First-principles data

| formula | symmetry | case | observed | theory | remark | result |
|---|---|---|---|---|---|---|
| cinnabar-type mercury(II) selenide | - | (10-10) surface, 13.5 Å film | - | DFT-PBEsol | - | CBM depth below vacuum 4.8 eV |
| Si2CGe | P3m1 | (11-20) surface, 6.8 Å film | - | DFT (LDA) | - | CBM depth below vacuum 4.6 eV |
| Co3PdAg5Sn3 | P3m1 | - | - | DFT-PBEsol | - | magnetic moment 0.3 μB/atom |
| Mg3Tm | Pm-3m | - | - | PBE+U | - | mean density of states in a window of roughly ±0.2 eV centred on EF 0.726 states/eV per atom; average electron speed at the Fermi level 6.101 10⁵ m/s; spin polarisation in the vicinity of the Fermi level 0.49 %; largest local magnetic moment (spin contribution) 1.024 μB |
| MoP (molybdenum monophosphide) | P-6m2 | (11-20) surface, 6.5 Å film | - | PET-MAD-S 1.6 (machine-learned potential) | - | surface formation energy 2.5 J/m² |
| Pd (palladium) | - | - | - | vdW-DF-cx | - | mean density of states in a window of roughly ±0.4 eV centred on EF 1.812 states/eV per atom |
| ScInAl2N4 | R-3m | - | - | DFT-PBE | without LO-TO splitting | ω_max(Γ) 703 1/cm |
| Mg3HgGe2Se8 | C2 | - | - | DFT-PBE | - | ΔEf -0.7 eV/atom |
| ordered Mg0.75Zn0.25O | P4/mmm | (110) surface, 6.3 Å film | - | r²SCAN+D4 | - | surface formation energy 1.2 J/m² |
| GaN (gallium mononitride) | - | neutral missing N atom, 36-atom cell, N-rich | - | DFT-PBEsol | - | energy of formation 3.9 eV |
| YNbO4 (yttrium orthoniobate) | P21 | - | YNbO4 (C2/c): band gap = 4.1 eV (powder, absorption edge and luminescence excitation) | HSE06@PBE | - | computed maximum bandgap in the neighbourhood of the Fermi energy 4.704 eV; computed highest occupied to lowest unoccupied eigenvalue gap 4.704 eV |
| In4Ga3BAl2Sb10 | C2 | - | - | DFT-r2SCAN | - | calculated density 5.372 g cm⁻³; ⟨dNN⟩ 2.621 Å; lattice constant a 6.220 Å; b-axis length 31.20 Å; c-axis length 6.216 Å; lattice angle β of the conventional cell 90.00 ° |
| Cs2RbAgF6 | Fm-3m | neutral antisite Cs on the Rb sublattice, 40-atom cell | - | DFT-PBEsol | doubtful: the average over energy may be far from the value at the Fermi level itself, and can even change the other way | mean density of states in a window of roughly ±0.4 eV centred on EF 0.530 states/eV per atom |
| matlockite-type BaFI | P4/nmm | - | - | HSE06@PBE | - | computed maximum bandgap in the neighbourhood of the Fermi energy 5.024 eV; computed highest occupied to lowest unoccupied eigenvalue gap 5.024 eV |
| hexagonal Sc3In | - | Pb at the In position, 16.7% Pb | - | DFT-PBE | - | lattice constant a 6.447 Å; c-axis length 5.196 Å; average nearest-neighbor distance at the 12-coordinate dopant site 3.223 Å; lattice volume change on a per-atom basis 0.368 % |
| defect chalcopyrite zinc gallium sulfide | - | Si at the Ga position (site 1 of 2), 1 in 10 | - | WC | doubtful: it includes the strain energy of another functional's geometry | substitution energy 2.0 eV |
| Pd3Pt2NiSi2Ge | Pm | - | - | DFT-PBEsol | - | volume per atom 14 Å3/atom |
| RbO3Br | R3m | (11-20) surface, 9.2 Å film | - | DFT-r2SCAN | - | computed bandgap energy 4.7 eV |
| monoclinic InSe | C2/m | - | InSe (gamma-rhombohedral, R3m): hole mass = 0.17 m_e (along c, quoted measured value from earlier work) | r²SCAN+D3(BJ) | - | hole conductivity effective mass (directional harmonic mean) 0.317 m0 |
| WSeTe | P63mc | 2D sheet, 3 layers | - | DFT (LDA) | - | computed smallest direct gap 0.259 eV |
| ordered In0.2Al0.8P0.6As0.4 | Imm2 | - | - | MACE-MPA-0 (machine-learned potential) | - | ΔEf -0.5 eV/atom |
| MgCuO3 | R-3 | neutral missing Mg atom, 40-atom cell, from the pure elements | - | DFT-r2SCAN | doubtful | energy of formation 8.2 eV |
| Ga3As2Sb | I-4m2 | (100) surface, 10.3 Å film | - | DFT-PBE | doubtful: it includes the strain energy of another functional's geometry | surface formation energy 0.5 J/m² |
| Pt6GaSn | P4/mmm | Sb substituting for Sn, 1 in 4 | - | optB88-vdW | doubtful: it includes the strain energy of another functional's geometry | substitution energy 0.7 eV |